formula; symmetry; theory; mean atomic volume [Å^3/atom]; measured
Cs3RhBr6; C2/m, No. 12; r2SCAN+rVV10; 37.6; -
Cu2O(AsO4); Pnnm, No. 58; r²SCAN; 12.8; volume = 13.06 Å³/atom (diffraction)
Ba5SnCl5; C2/m; r2SCAN+rVV10; 37.6; -
Na2FeOsO6; C2/m, No. 12; r2SCAN+U; 11.0; -
Y3Rh2Al9; Immm, No. 71; r²SCAN; 18.2; -
BaRhN; P4_2/mmc, No. 131; r²SCAN; 20.6; -
AuAlO2; R-3m, No. 166; r²SCAN; 11.1; -
Ti2MnGa; P4/mmm, No. 123; r²SCAN; 15.6; -
Ca2La; Cm, No. 8; r²SCAN; 41.5; -
C12H28Cd3N30O2; C2, No. 5; r2SCAN+rVV10; 8.9; -
Th2Co7; R-3m, No. 166; r²SCAN; 14.9; Th2Co7 (P63/mmc): volume = 14.98 Å³/atom (diffraction)
SrPd9Pt3; C2/m, No. 12; r²SCAN; 16.8; -